First-principles data

formula; symmetry; system; observed; method; remark; result
NiCoSi4; R-3m; -; -; MACE-MPA-0 (machine-learned potential); -; E_form -0.4 eV/atom
WTiO4; I-4m2; +2% biaxial strain in the (001) plane; -; PET-MAD-S 1.6 (machine-learned potential); -; V/N 11 Å^3/atom
Eu2TiO4; I4/mmm; -; -; DFT-PBE; -; net magnetic moment μ 2.0 μB/atom
ScGaSe2Te; R3m; -; -; DFT (LDA); doubtful: the gap is so narrow that the bands may be crossed or inverted; computed smallest valence-to-conduction band gap at the same k-point 1.172 eV
KFeTe2; C2/c; -; -; DFT-PBEsol; -; computed smallest valence-to-conduction band gap at the same k-point 0.402 eV
Lu2Ru3Fe3Si4; P2/m; -; -; PET-OMat-S (machine-learned potential); -; incompressibility 160 GPa
Pt3Al; Pm-3m; -; -; PET-OMat-S (machine-learned potential); -; V/N 15 Å^3/atom
33R-silicon carbide; -; -2% uniaxial strain along [1-100]; unstrained SiC (P3m1): volume 10.34 Å³/atom (diffraction); DFT (LDA); -; V/N 10 Å^3/atom
ZrSiC2; R3m; +4.5% biaxial strain in the (0001) plane; -; GW (G0W0@PBEsol); -; computed smallest valence-to-conduction band gap at the same k-point 1.652 eV
Cu3AgN; Pm-3m; -; -; DFT (LDA); doubtful: it includes the strain energy of another functional's geometry; E_form 0.1 eV/atom
HfSiO4; Fmmm; -; HfSiO4 (I41/amd): volume 10.73 Å³/atom (diffraction); DFT-PBEsol; -; V/N 23 Å^3/atom
Sc2Ge2S5; P-3m1; -; -; DFT (LDA); -; E_form -1.3 eV/atom
LaLuAl2O6; I-42m; +3% biaxial strain in the (001) plane; -; DFT-r2SCAN; -; V/N 11 Å^3/atom
Zr3N2O3; Cmc21; +2.25% biaxial strain in the (001) plane, other dimensions held; -; DFT-PBEsol; -; "energy difference ΔE with respect to the unstrained lattice 18.94 meV/atom; average of the two in-plane principal stresses (tension taken as positive) 9.169 GPa"
AlB2-type HfB2; P6/mmm; -; Poisson's ratio 0.12 (298 K), Debye temperature 499 K (calorimetric, low temperature, acoustic modes only convention, low-temperature heat capacity); DFT-r2SCAN; -; "elastic stiffness coefficient c33 474.5 GPa; elastic stiffness coefficient c44 275.2 GPa; ν_VRH 0.129; longitudinal sound velocity vl (polycrystalline) 7.342 km/s; speed of sound (shear waves, polycrystal) 4.791 km/s; Debye temperature from elastic constants 729.2 K"
Ga7BAs8; Pm; -; -; DFT-r2SCAN; -; "ρ_calc 5.320 g cm⁻³; average nearest-neighbor distance 2.333 Å; lattice parameter along the a axis 6.454 Å; b 7.838 Å; lattice parameter c 6.775 Å; lattice angle β of the conventional cell 90.02 °"
boron antimonide; -; ultrathin sheet; -; DFT-PBE; -; in-plane ⟨Y2D⟩ 88.04 N/m
titanium dioxide; P3221; +0.8% biaxial strain in the (0001) plane; -; PW91; -; "energy difference ΔE with respect to the unstrained lattice 0.526 meV/atom; average of the two in-plane principal stresses (tension taken as positive) 0.528 GPa"
WSnS4; P-6m2; -; -; SevenNet-l3i5 (machine-learned potential); doubtful: it includes the strain energy of another functional's geometry; E_form -0.4 eV/atom
InGaAsSb; R3m; +2% biaxial strain in the (0001) plane; -; DFT-PBE; -; V/N 31 Å^3/atom
KBiGe2O6; I-42m; -; -; HSEsol; -; computed bandgap 2.6 eV
Pb2ZrNbO6; P4mm; -; -; DFT-PBEsol; -; "ρ_calc 8.284 g cm⁻³; average nearest-neighbor distance 2.111 Å; lattice parameter along the a axis 4.094 Å; lattice parameter c 8.307 Å; average of the 6 shortest interatomic distances from the Nb site 2.039 Å"
Ag3In4; I4/mmm; -; -; PBE+D3(BJ); doubtful: it includes the strain energy of another functional's geometry; E_form 0.0 eV/atom
InGaNSb; R3m; -2.4% uniaxial strain along [0001]; -; DFT-PBEsol; -; "lattice parameter along the a axis 3.904 Å; lattice parameter c 19.30 Å; ρ_calc 6.266 g cm⁻³; average nearest-neighbor distance 2.175 Å; minimum distance from Sb to its nearest neighbors 2.552 Å; distance from Sb to its farthest first-shell neighbor 2.810 Å"
K4ZnAsP; R3m; +1.5% uniaxial strain along [11-20]; -; DFT-r2SCAN; -; V/N 36 Å^3/atom
TiMo; Cmmm; +0.5% biaxial strain in the (001) plane; -; DFT-PBE; -; V/N 16 Å^3/atom
SnSi2C3; P3m1; -; -; PET-OMAD-S+D3(BJ) (machine-learned potential); -; E_form 0.2 eV/atom
NiAuSn8; C222; -0.75% uniaxial strain along [010]; -; DFT-PBE; -; electronic density of states near the Fermi level (within about 0.2 eV) 0.372 states/eV per atom
ordered Sn0.5Si4.5C; P3; -2% biaxial strain in the (0001) plane; -; DFT-PBE; -; "lattice parameter along the a axis 6.202 Å; lattice parameter c 6.096 Å; ρ_calc 3.235 g cm⁻³; average nearest-neighbor distance 1.999 Å; minimum distance from Si to its nearest neighbors 1.886 Å; distance from Si to its farthest first-shell neighbor 2.363 Å"
HfFeSe; F-43m; -; -; DFT-PBEsol; -; "lattice parameter along the a axis 5.738 Å; ρ_calc 11.02 g cm⁻³; average nearest-neighbor distance 2.485 Å; minimum distance from Se to its nearest neighbors 2.485 Å; distance from Se to its farthest first-shell neighbor 2.485 Å"
InGaAlP3; P3m1; -; -; DFT-PBEsol; -; E_form -0.4 eV/atom
RuCu2Al; Fm-3m; on the lattice of ZrCu2Al; -; DFT-PBE; -; "electronic density of states near the Fermi level (within about 0.2 eV) 0.748 states/eV per atom; mean Fermi velocity ⟨vF⟩ 3.198 10⁵ m/s"